DFT-r2SCAN predicts that a sheet of YI3 has a harmonic mean of the directional hole effective masses of 0.679 mₑ.
DFT-r2SCAN predicts that trigonal BaMoO6P [P312, trigonal] (remark: doubtful) has a harmonic mean of the directional hole effective masses of 2.627 mₑ.
r2SCAN+D3(BJ) gives BiSF [P63mc] a harmonic mean of the directional hole effective masses of 0.708 mₑ, an isotropic shear modulus μ (Hill approximation) of 18.71 GPa, a polycrystalline Young's modulus (Hill) of 50.72 GPa, an elastic constant C11 of 111.2 GPa and an elastic constant C12 of 48.48 GPa.
DFT-r2SCAN gives tetragonal CoLi5O2Se [P4/mmm, tetragonal] (remark: doubtful) a harmonic mean of the directional hole effective masses of 3.100 mₑ.
rev-vdW-DF2 predicts that O1-NiO2 [P-3m1, trigonal] (+2.25% shear strain between [11-20] and [1-100]) (remark: doubtful) has a harmonic mean of the directional hole effective masses of 3.199 mₑ.
DFT-PBEsol gives Li2BeSiTe4 [P1] (+1.5% biaxial strain in the (001) plane) (remark: doubtful) a harmonic mean of the directional hole effective masses of 0.614 mₑ.
DFT-r2SCAN predicts that monoclinic O5Ta2 [C2/m, monoclinic] (+2.4% uniaxial strain along [001]) (remark: doubtful: it relaxed to a cell whose proportions differ from the given one's by over 8%) has a harmonic mean of the directional hole effective masses of 1.280 mₑ, a strain energy E_s of -0.023 meV/atom and an applied uniaxial stress (σ > 0 for tension) of 0.179 GPa.
revTPSS predicts that Ca2SiTe4 [P21/m] has a harmonic mean of the directional hole effective masses of 0.393 mₑ.
DFT-PBEsol gives foordite (Nb2O6Sn) a harmonic mean of the directional hole effective masses of 0.885 mₑ.
DFT-r2SCAN gives NaCuMnSe2 [Cm] (-0.8% biaxial strain in the (001) plane) (remark: doubtful) a harmonic mean of the directional hole effective masses of 0.441 mₑ.
DFT-PBEsol predicts that tetragonal Bi2O2Se [I4/mmm, tetragonal] (+1.5% uniaxial strain along [100], other dimensions held) (remark: doubtful: the gap is so narrow that the bands may be inverted) has a harmonic mean of the directional hole effective masses of 0.467 mₑ. Experimentally, unstrained Bi2O2Se (I4/mmm) has a hole mass of 0.3 m_e (single crystal, transverse, ARPES).
mBJ predicts that orthorhombic LaO6Sc3 [Imm2, orthorhombic] (+1% biaxial strain in the (010) plane) has a harmonic mean of the directional hole effective masses of 1.443 mₑ.
r2SCAN+SOC predicts that monoclinic LiLu2NbO6 [P21/c, monoclinic] (+1.6% biaxial strain in the (010) plane, other dimensions held) (remark: doubtful) has a harmonic mean of the directional hole effective masses of 2.767 mₑ.
DFT-HSE06 gives rhombohedral BaO6SbScSr [R3, rhombohedral] (remark: doubtful) a harmonic mean of the directional hole effective masses of 1.394 mₑ.
TASK predicts that orthorhombic C2Cl4N3P [Cmcm, orthorhombic] (remark: doubtful) has a harmonic mean of the directional hole effective masses of 2.543 mₑ.
GLLB-SC predicts that orthorhombic AlGaN2 [Pca21, orthorhombic] has a harmonic mean of the directional hole effective masses of 0.689 mₑ.